DFT results

| compound | symmetry | case | functional | remark | result | experimental value |
|---|---|---|---|---|---|---|
| BaBiIn2Sb | R-3m | - | r2SCAN+rVV10 | - | bulk modulus B_0 38 GPa | - |
| Gd2O9W2 | P2_1/c | - | DFT (r2SCAN) | - | stabilisation energy of spiral magnetic order with respect to the lowest-energy collinear order 0.0 meV per magnetic atom; canting angle from collinear alignment of the spin spiral's closest spins that rotate relative to each other 0.00 deg; turn angle per unit length of the magnetic spiral 0 ° per nm | - |
| Bi3Co | P2/c | double counting: fixed, bands: r2scan, kelvin: 600 | r2SCAN+DMFT at 600 K with a fixed double counting, paramagnetic | - | DMFT-calculated electronic gap of the paramagnet 0.0 eV; max. long-lived local moment m_z (DMFT, PM phase) 1.08 μB; largest DMFT instantaneous on-site magnetic moment (z component) 1.66 μB | Bi3Co (Pnma): band gap = 0 eV (a metal, no gap) |
| CrMoO3 | P2/c | - | r2SCAN+U | - | mass density 6.00 g/cc; E_hull (compound itself excluded from the hull) 33 meV per atom | - |
| CCa3Mn | Pmmm | - | DFT (r2SCAN) | - | mass density 2.22 g/cc; E_hull (compound itself excluded from the hull) 85 meV per atom; cohesion energy 3.43 eV atom⁻¹; density of states at the Fermi level 0.64 per eV per atom | - |
| Ge4Mn3MoSm2 | P-4m2 | - | DFT (r2SCAN) | 4f moments left out | site magnetic moment (max.) 3.66 μB; saturation magnetic polarisation J_s 0.12 T; magnitude of the spin polarisation of the Fermi-level density of states 20 %; lowest energy among non-FM spin configurations, referenced to FM -89 meV per magnetic atom | - |
| Y3BO3N2 | P-6m2 | (21-30) surface | DFT (r2SCAN) | may be polar | surface energy 1.20 J/m2 | - |
| MnN2Re | R3m | - | DFT (r2SCAN) | - | enthalpy of formation -0.18 eV atom⁻¹ | - |
| Ba8CaCdMo2O24Ru2Sc2 | Pmm2 | - | r2SCAN+U+rVV10 | - | site magnetic moment (max.) 1.50 μB; saturation magnetic polarisation J_s 0.00 T; lowest energy among non-FM spin configurations, referenced to FM -28 meV per magnetic atom | - |
| Zr5Pt3C | P63/mcm | (11-21) surface | DFT (r2SCAN) | - | surface energy 1.93 J/m2 | - |
| Mn2S5SiZn | Cmm2 | - | DFT (r2SCAN) | - | theoretical bandgap 2.57 eV | - |
| Sc3PtZn2 | P-3m1 | - | DFT (r2SCAN) | - | magnetic moment 0.00 μ_B/atom | - |
| CuF5Mo | C2/c | - | hybrid DFT (HSE06) | - | site magnetic moment (max.) 1.68 μB; saturation magnetic polarisation J_s 0.00 T | - |
| Cs2P2Si(110) slab | Ibam | - | DFT (r2SCAN) | - | surface energy 0.14 J/m2 | - |
| ordered In0.75Al0.25Bi | I-42m | - | r2SCAN+rVV10 | - | enthalpy of formation -0.02 eV atom⁻¹ | - |
| Ba3MoOSe4 | P-1 | - | DFT (r2SCAN) | - | magnetic moment 0.00 μ_B/atom | - |
| Ba2HMn2P3 | Cmcm | - | DFT (r2SCAN) | - | mass density 4.25 g/cc; E_hull (compound itself excluded from the hull) 107 meV per atom; cohesion energy 3.77 eV atom⁻¹ | - |
| CuHgO2 | C2/m | - | r2SCAN+U+rVV10 | - | mass density 9.37 g/cc; E_hull (compound itself excluded from the hull) 32 meV per atom | - |
| YFe5 | I4mm | - | DFT (r2SCAN) | - | site magnetic moment (max.) 2.88 μB; saturation magnetic polarisation J_s 1.64 T; magnitude of the spin polarisation of the Fermi-level density of states 46 %; lowest energy among non-FM spin configurations, referenced to FM 27 meV per magnetic atom | - |
| SrLa3SbSe4 | Pnma | - | DFT (r2SCAN) | - | cell volume per atom 31.4 A^3/atom | - |
| OSZr | P2_13 | - | DFT (r2SCAN) | - | shear modulus G 58 GPa; elastic modulus (E) 154 GPa | - |
| O8Ti3W | Pm | - | r2SCAN+U | - | shear modulus G 91 GPa; elastic modulus (E) 237 GPa | - |
| C2Fe4Mn3Si2V3(311) slab | F-43m | - | DFT (r2SCAN) | - | surface energy 2.46 J/m2 | - |
| As2O4V | P4_2/mbc | - | DFT (r2SCAN) | - | bulk modulus B_0 71 GPa | - |